Calculated properties

PBEsol predicts that a neutral nitrogen vacancy (next to 3 Hf and 3 Ti) in TiHfCN (R3m) (periodic cell with 32 atoms) has a mean radial displacement of the defect's first coordination shell (positive outward) of 0.046 Å and a maximum host-atom displacement of 0.082 Å.

PBEsol predicts that Y3LuHf8Zr4 (P-6m2) has an enthalpy of formation of 0.1 eV atom⁻¹.

rev-vdW-DF2 predicts that a 2D form of ReSTe (R3m) (layer number N = 1) (remark: doubtful) has a vacuum work function of 4.7 eV.

LDA gives Cd3ZnTe2Se2 (Cmm2) a harmonic mean of the directional hole effective masses of 0.128 m₀, a Voigt–Reuss–Hill shear modulus of 17.89 GPa, a Young's modulus (Voigt–Reuss–Hill average) of 48.34 GPa and a Γ-point frequency of the computational cell's topmost phonon branch of 195.0 cm^-1.

PBE gives the (010) surface of GaAlSb2 (Cm) (8.2 Å film) a specific surface energy of 0.4 J/m².

PBEsol gives the (100) D022-TiGa3 surface (7.6-Å-thick slab) an average DOS within approximately ±0.2 eV of the Fermi level of 0.756 states/eV per atom.

PBE+D3(BJ) predicts that a 2D form of SnSSe (P3m1) (layer count 3) has a calculated energy gap of 0.7 eV. When SnSSe (alloy, P-3m1) is measured, the band gap is 1.59 eV (nanostructure, diffuse reflectance).

MACE-MPA-0 (machine-learned potential) predicts that Hf2ZrSnO8 (Immm) has a polycrystalline transverse sound velocity of 3.514 km/s and a θD from the mean sound velocity of 498.2 K.

PET-OMat-S (machine-learned potential) gives Fe2CoNi (I-4m2) a softest optical mode frequency at q = 0 (negative if unstable) of 182.4 cm^-1.

r²SCAN+rVV10 predicts that a substitutional nitrogen dopant in C (Fmmm) (1/64 substitution) (remark: doubtful: the cells may differ in a second way, such as a distortion that only some of them made, so their differences needn't come from the stated change) has a c-axis length of 6.640 Å and a volume change per atom of -1.284 %.

optB88-vdW gives the (110) NaAuPb surface (Fmmm) (7.3-Å-thick slab) an average DOS within approximately ±0.2 eV of the Fermi level of 0.414 states/eV per atom.

PBE gives the (101) L10 NiPt surface (P4/mmm) (13.0-Å-thick slab) a specific surface energy of 1.7 J/m².

PBEsol predicts that HfZrSn2O8 (Pmm2) has a mean high-frequency relative permittivity of 3.087 and a long-wavelength refractive index n∞ averaged over polarisation directions of 1.757.

PBE predicts that the (100) LaNi2Si2 surface (I4/mmm) (4.1-Å-thick slab) has a vacuum work function of 3.7 eV.

PET-MAD-S 1.6 (machine-learned potential) predicts that In4GaP5 (Imm2) (remark: without LO-TO splitting) has a top zone-centre optical mode of 352 cm^-1.

r²SCAN predicts that ScTaPb3Ge (C2) (remark: doubtful: it includes the strain energy of another functional's geometry) has an energy relative to the composition-weighted average of ScTaGe4 and ScTaPb4 in their F222 forms of 78.65 meV per atom.